Task: estimate the optB86b-vdW result for ordered In0.5Al0.5I2 [I4_1/a, no. 88].
Answer: heat of formation -0.59 eV per atom

Task: estimate the r²SCAN result for hexagonal LaPO4.
Answer: heat of formation -3.26 eV per atom
Experimentally, LaPO4 (P21/c) has a formation enthalpy of -1994 kJ/mol (powder, 298 K, oxide melt solution calorimetry).

Q: What does r²SCAN give for Na3OsO4 [Cmmm]?
A: The heat of formation is -1.53 eV per atom.

Q: What does r²SCAN give for Zn4Fe2Cs2As5 [I4/mmm, no. 139]?
A: The heat of formation is -0.39 eV per atom.

Q: What does r²SCAN give for Cu3CaBa4O8 [I4/mmm, no. 139]?
A: The heat of formation is -2.14 eV per atom.

Q: What does r²SCAN give for U2ThSe3S3 [P-62m, no. 189]?
A: The heat of formation is -1.86 eV per atom.

Q: What does r²SCAN give for RuKO3 [R-3c, no. 167]?
A: The heat of formation is -1.40 eV per atom.

Task: estimate the r²SCAN result for Pd6Y2B [Fm-3m, no. 225].
Answer: heat of formation -0.84 eV per atom

Q: What does GGA-PBE give for LiNbO3-type ScFeO3 [R3c, no. 161]?
A: The heat of formation is -2.36 eV per atom.

Task: estimate the GGA-PBEsol result for CoPSe [Pmn2_1, no. 31].
Answer: heat of formation -0.53 eV per atom

Q: What does r²SCAN+D4 give for Pt2Xe3F14 [P1, no. 1]?
A: The heat of formation is -1.05 eV per atom.

Task: estimate the r²SCAN result for MoWO3N [Pc, no. 7].
Answer: heat of formation -1.62 eV per atom

Q: What does r²SCAN+U give for NaMnVO4 [Cmcm]?
A: The heat of formation is -2.27 eV per atom.

Task: estimate the r²SCAN+rVV10 result for KNa2BiF6 [R3].
Answer: heat of formation -2.84 eV per atom

Task: estimate the r²SCAN result for Mg2P2O7·2H2O [C2, no. 5].
Answer: heat of formation -2.13 eV per atom

Task: estimate the GGA-PBE result for AlZnLi2 [F-43m, no. 216].
Answer: heat of formation -0.23 eV per atom